Calculated properties

HSE06 run on Sn4CuAgNi2 [#164] finished: computed bandgap = 0.00 eV
r2SCAN run on Ga5CoY [#123], +2.25% biaxial strain in the (001) plane, other dimensions held finished: computed bandgap = 0.00 eV; vs observed: unstrained Ga5CoY (P4/mmm): band gap = 0 eV (a metal, no gap)